Task: estimate the HISS result for InVO4 (I41/a) (on the lattice of ScVO4) (remark: without LO-TO splitting).
Answer: maximum zone-center phonon frequency (no LO-TO splitting) 920 cm-1
When unstrained InVO4 (Cmcm) is measured, the highest zone-centre phonon is 918 cm⁻¹ (Raman).

Q: What does MACE-MPA-0 (machine-learned potential) give for VTaCB (P-6m2)?
A: The atomic volume is 12.6 Å³ per atom.

Q: What does PET-OMAD-S (machine-learned potential) give for tetragonal BeZn₃S₄ (I4̄2m)?
A: The ΔE_f is -0.89 eV atom⁻¹.

Task: estimate the LDA result for Cu5In (P-6m2).
Answer: density of electronic states g(E) within roughly 0.2 eV on either side of the Fermi level 0.255 states/eV per atom

Q: What does PBEsol give for tetragonal Hf₂WPd (P4/mmm) (+4.5% axial strain along [110] at fixed cross-section)?
A: The calculated band gap is 0.00 eV.

Q: What does LDA give for orthorhombic Y₂PtAu (Amm2)?
A: The atomic volume is 21.6 Å³ per atom.

Q: What does G0W0+BSE give for tetragonal Rb₂BeO₂ (I4/mmm) (using the K₂BeO₂ cell parameters)?
A: The binding energy of the lowest Q = 0 exciton is 0.865 eV and the n at 589 nm including e–h interaction is 1.696.

Task: estimate the PBEsol result for rhombohedral Al₄PAs₃ (R3m) ((0001) plane strained biaxially by -1%).
Answer: E(ε) − E(0) 2.406 meV per atom and mean biaxial stress (tension positive) -1.702 GPa

Q: What does PBEsol+DMFT give for triclinic TaNb₄ (P1̄)?
A: The largest long-lived d-shell local moment in the paramagnetic state is 0.142 μ_B, the maximum instantaneous local moment of a d shell is 1.740 μ_B and the quasiparticle mass renormalization is 1.090.

Q: What does LDA give for rhombohedral HgZn₄SeTe₄ (R3m)?
A: The atomic volume is 27.5 Å³ per atom.

Task: estimate the PET-OMat-S (machine-learned potential) result for orthorhombic NiZnGa (Imma).
Answer: Hill-averaged shear modulus G_H 51.86 GPa, E_Hill 133.4 GPa, ν (Hill average) 0.287, isotropic aggregate V_P 4.969 km/s, transverse wave speed c_T in a polycrystalline solid 2.718 km/s and Θ_D (elastic) 363.6 K

Task: estimate the optB88-vdW result for 2H-WS2 (P63/mmc) (+4.5% shear strain between [0001] and [1-100]).
Answer: E(ε) − E(0) 1.595 meV per atom and τ_shear 0.553 GPa

Q: What does AM05 give for orthorhombic TaZrMo₂P₄ (Amm2)?
A: The atomic volume is 15.3 Å³ per atom.

Task: estimate the HISS result for rhombohedral PdPt₂Bi₂ (R3̄m).
Answer: calculated band gap 0.00 eV

Q: What does PBEsol give for cubic Lu₃ZrO (Pm3̄m) (remark: without LO-TO splitting)?
A: The maximum zone-center phonon frequency (no LO-TO splitting) is 335 cm-1.

Task: estimate the r²SCAN result for triclinic HgSc₂SeTe₃ (P1).
Answer: conduction-band effective mass 0.42 m0

Task: estimate the rev-vdW-DF2+SOC result for monoclinic MnSnS₄ (P2/m).
Answer: density of electronic states g(E) within roughly 0.2 eV on either side of the Fermi level 0.151 states/eV per atom, highest spin moment of any atom 2.884 μ_B and max. abs. orbital moment on a single atom 0.003 μ_B

Task: estimate the vdW-DF-cx result for CsBrF2 (R-3m).
Answer: calculated minimum direct energy gap 2.911 eV

Q: What does SevenNet-0+D3(BJ) (machine-learned potential) give for trigonal SnPtS₄ (P3̄m1) (at a pressure of 0.5 GPa)?
A: The atomic volume is 19.5 Å³ per atom.

Q: What does HSE12 give for tetragonal LiIn₂AsS₂ (I4̄m2)?
A: The calculated minimum direct energy gap is 1.842 eV.

Q: What does PET-OMat-S (machine-learned potential) give for rhombohedral B₅P₃AsSb (R3m)?
A: The ΔE_f is -0.07 eV atom⁻¹.

Task: estimate the PBEsol0 result for tetragonal Na₂TlNbO₄ (I4̄2m) ((001) plane strained biaxially by -3%).
Answer: calculated minimum direct energy gap 5.237 eV

Q: What does PBEsol give for K2HfCl2I4 (C2/m)?
A: The atomic volume is 35.8 Å³ per atom.

Task: estimate the PBEsol result for tetragonal aluminium thiophosphate (I4̄) ((001) plane strained biaxially by +0.5%).
Answer: atomic volume 22.0 Å³ per atom
Measurements on unstrained AlPS4 (P222) find a volume of 23.99 Å³/atom (diffraction).